* VFe2 (space group I4/mmm): PBEsol (remark: doubtful) C$_{12}$ 179.8 GPa, C$_{13}$ 147.7 GPa, C$_{33}$ 355.1 GPa, C$_{44}$ 103.9 GPa, maximum site-projected spin moment 1.980 μB, Hill-averaged Poisson ratio 0.303
* trigonal CoNiCu (space group P3m1, No. 156): PBEsol C$_{12}$ 148.9 GPa, C$_{13}$ 114.7 GPa, C$_{33}$ 378.1 GPa, C$_{44}$ 78.19 GPa, maximum site-projected spin moment 1.631 μB, Hill-averaged Poisson ratio 0.306
* MnCoNiZn (space group F-43m): PBEsol C$_{12}$ 173.7 GPa, C$_{44}$ 149.5 GPa, maximum site-projected spin moment 2.817 μB, Hill-averaged Poisson ratio 0.314, polycrystalline longitudinal sound velocity 5.914 km/s, polycrystalline transverse sound velocity 3.078 km/s
* cubic Co$_2$AlSi (space group Fm$\bar{3}$m, No. 225): PBEsol C$_{12}$ 164.7 GPa, C$_{44}$ 136.6 GPa, maximum site-projected spin moment 0.595 μB, Hill-averaged Poisson ratio 0.282, polycrystalline longitudinal sound velocity 7.453 km/s, polycrystalline transverse sound velocity 4.105 km/s
* cubic MgZrIrMn (space group F$\bar{4}$3m, No. 216): PBEsol C$_{12}$ 116.1 GPa, C$_{44}$ 86.34 GPa, maximum site-projected spin moment 3.219 μB, Hill-averaged Poisson ratio 0.344
* MoRh2Al (space group I4/mmm): PBEsol C$_{12}$ 216.5 GPa, C$_{13}$ 218.0 GPa, C$_{33}$ 337.0 GPa, C$_{44}$ 94.43 GPa, maximum site-projected spin moment 0.139 μB, free-carrier plasma energy averaged over all directions 4.457 eV
* Fe2NiGa (space group F-43m): PBEsol C$_{12}$ 182.7 GPa, C$_{44}$ 138.7 GPa, maximum site-projected spin moment 2.623 μB, Hill-averaged Poisson ratio 0.339
* ScPtCoIn (space group F-43m): GAM C$_{12}$ 86.68 GPa, C$_{44}$ 93.85 GPa, maximum site-projected spin moment 1.365 μB, Hill-averaged Poisson ratio 0.253, polycrystalline longitudinal sound velocity 4.509 km/s, polycrystalline transverse sound velocity 2.592 km/s
* tetragonal RhCo$_2$Sn (space group P4/mmm, No. 123): PBEsol C$_{12}$ 195.5 GPa, C$_{13}$ 155.2 GPa, C$_{33}$ 220.5 GPa, C$_{44}$ 99.70 GPa, maximum site-projected spin moment 1.359 μB, Hill-averaged Poisson ratio 0.344
* tetragonal WFeIrRh (space group I$\bar{4}$m2, No. 119): PBEsol C$_{12}$ 228.6 GPa, C$_{13}$ 227.3 GPa, C$_{33}$ 504.8 GPa, C$_{44}$ 192.9 GPa, maximum site-projected spin moment 2.296 μB, Hill-averaged Poisson ratio 0.274
* tetragonal ScPt$_2$Ni (space group P4/mmm, No. 123): PBEsol C$_{12}$ 166.8 GPa, C$_{13}$ 155.5 GPa, C$_{33}$ 293.0 GPa, C$_{44}$ 116.4 GPa, maximum site-projected spin moment 0.358 μB, Hill-averaged Poisson ratio 0.292
* cubic WNi$_3$ (space group Pm$\bar{3}$m, No. 221): PBEsol C$_{12}$ 232.0 GPa, C$_{44}$ 88.97 GPa, maximum site-projected spin moment 0.553 μB, Hill-averaged Poisson ratio 0.380, polycrystalline longitudinal sound velocity 5.255 km/s, polycrystalline transverse sound velocity 2.310 km/s
* tetragonal FeInAl$_2$ (space group I4/mmm, No. 139): PBEsol C$_{12}$ 127.5 GPa, C$_{13}$ 76.58 GPa, C$_{33}$ 194.6 GPa, C$_{44}$ 39.23 GPa, maximum site-projected spin moment 0.467 μB, Hill-averaged Poisson ratio 0.351
* tetragonal Mn$_2$CoZn (space group P4mm, No. 99): PBEsol (remark: doubtful) C$_{12}$ 94.54 GPa, C$_{13}$ 120.5 GPa, C$_{33}$ 208.6 GPa, C$_{44}$ 116.3 GPa, maximum site-projected spin moment 2.224 μB, Hill-averaged Poisson ratio 0.277
* ZrWFe2 (space group P4/mmm): PBEsol C$_{12}$ 149.7 GPa, C$_{13}$ 181.0 GPa, C$_{33}$ 271.3 GPa, C$_{44}$ 51.59 GPa, maximum site-projected spin moment 1.024 μB, Hill-averaged Poisson ratio 0.378
* tetragonal Mn$_2$RhGe (space group P4/mmm, No. 123): PBEsol C$_{12}$ 187.7 GPa, C$_{13}$ 148.2 GPa, C$_{33}$ 305.1 GPa, C$_{44}$ 115.6 GPa, maximum site-projected spin moment 2.509 μB, Hill-averaged Poisson ratio 0.311
* cubic VCu$_3$ (space group Pm$\bar{3}$m, No. 221): PBEsol C$_{12}$ 137.2 GPa, C$_{44}$ 81.08 GPa, maximum site-projected spin moment 2.068 μB, free-carrier plasma energy averaged over all directions 4.541 eV, bulk resistivity × MFP, directional mean 9.742 10⁻¹⁶ Ω m², Hill-averaged Poisson ratio 0.350
* cubic TaCo$_2$In (space group Fm$\bar{3}$m, No. 225): PBEsol C$_{12}$ 161.8 GPa, C$_{44}$ 116.8 GPa, maximum site-projected spin moment 1.020 μB, Hill-averaged Poisson ratio 0.305, polycrystalline longitudinal sound velocity 5.165 km/s, polycrystalline transverse sound velocity 2.736 km/s
* WCoIrRh (space group I-4m2): PBEsol C$_{12}$ 246.0 GPa, C$_{13}$ 235.6 GPa, C$_{33}$ 505.1 GPa, C$_{44}$ 200.5 GPa, maximum site-projected spin moment 1.269 μB, Hill-averaged Poisson ratio 0.276
* tetragonal Rh$_2$NiSb (space group I4/mmm, No. 139): PBEsol C$_{12}$ 154.4 GPa, C$_{13}$ 197.8 GPa, C$_{33}$ 281.0 GPa, C$_{44}$ 104.0 GPa, maximum site-projected spin moment 0.212 μB, Hill-averaged Poisson ratio 0.346
* tetragonal MnTlAl$_2$ (space group I4/mmm, No. 139): PBEsol (remark: not the ground state) C$_{12}$ 77.72 GPa, C$_{13}$ 37.66 GPa, C$_{33}$ 140.7 GPa, C$_{44}$ 16.81 GPa, maximum site-projected spin moment 2.567 μB, Hill-averaged Poisson ratio 0.340
* cubic VPd$_3$ (space group Pm$\bar{3}$m, No. 221): optB88-vdW C$_{12}$ 148.7 GPa, C$_{44}$ 107.2 GPa, maximum site-projected spin moment 1.368 μB, Hill-averaged Poisson ratio 0.308, polycrystalline longitudinal sound velocity 5.301 km/s, polycrystalline transverse sound velocity 2.792 km/s; vs experimental value: VPd3 (I4/mmm): longitudinal speed of sound 5.137 km/s (polycrystal, ultrasonic), transverse speed of sound 2.66 km/s (by ultrasonic measurement, on a polycrystal)
* tetragonal Mn$_2$FeGa (space group P4/mmm, No. 123): PBEsol C$_{12}$ 92.27 GPa, C$_{13}$ 174.8 GPa, C$_{33}$ 206.1 GPa, C$_{44}$ 174.0 GPa, maximum site-projected spin moment 1.908 μB, Hill-averaged Poisson ratio 0.313
* cubic TiAgSn (space group F$\bar{4}$3m, No. 216): PBEsol (remark: not the ground state) C$_{12}$ 90.06 GPa, C$_{44}$ 42.57 GPa, maximum site-projected spin moment 0.491 μB, free-carrier plasma energy averaged over all directions 2.876 eV, bulk resistivity × MFP, directional mean 15.02 10⁻¹⁶ Ω m², Hill-averaged Poisson ratio 0.373
* cubic PtCo$_3$ (space group Pm$\bar{3}$m, No. 221): LDA C$_{12}$ 210.7 GPa, C$_{44}$ 183.2 GPa, maximum site-projected spin moment 1.648 μB, Hill-averaged Poisson ratio 0.290, polycrystalline longitudinal sound velocity 5.621 km/s, polycrystalline transverse sound velocity 3.058 km/s
* CrMn2Ni (space group Fm-3m): LDA (remark: doubtful) C$_{12}$ 177.9 GPa, C$_{44}$ 121.7 GPa, maximum site-projected spin moment 1.852 μB, Hill-averaged Poisson ratio 0.354
* tetragonal VZnGa$_2$ (space group P4/mmm, No. 123): PBEsol C$_{12}$ 97.32 GPa, C$_{13}$ 101.2 GPa, C$_{33}$ 187.9 GPa, C$_{44}$ 69.23 GPa, maximum site-projected spin moment 0.521 μB, free-carrier plasma energy averaged over all directions 4.730 eV
* VCuPd2 (space group I-4m2): PBEsol C$_{12}$ 187.4 GPa, C$_{13}$ 151.3 GPa, C$_{33}$ 291.3 GPa, C$_{44}$ 99.44 GPa, maximum site-projected spin moment 0.993 μB, Hill-averaged Poisson ratio 0.331
* FeCo2Zn (space group Fm-3m): PBEsol C$_{12}$ 184.9 GPa, C$_{44}$ 156.9 GPa, maximum site-projected spin moment 2.623 μB, Hill-averaged Poisson ratio 0.321
* cubic Co$_2$FePb (space group Fm$\bar{3}$m, No. 225): PBEsol C$_{12}$ 149.6 GPa, C$_{44}$ 53.93 GPa, maximum site-projected spin moment 2.965 μB, Hill-averaged Poisson ratio 0.401, polycrystalline longitudinal sound velocity 4.212 km/s, polycrystalline transverse sound velocity 1.711 km/s
* MnFePtAl (space group F-43m): PBEsol C$_{12}$ 183.2 GPa, C$_{44}$ 132.3 GPa, maximum site-projected spin moment 2.961 μB, Hill-averaged Poisson ratio 0.323, polycrystalline longitudinal sound velocity 5.476 km/s, polycrystalline transverse sound velocity 2.800 km/s
* CrTiCoSi (space group F-43m): PBEsol C$_{12}$ 166.1 GPa, C$_{44}$ 104.3 GPa, maximum site-projected spin moment 0.756 μB, Hill-averaged Poisson ratio 0.313, polycrystalline longitudinal sound velocity 7.224 km/s, polycrystalline transverse sound velocity 3.771 km/s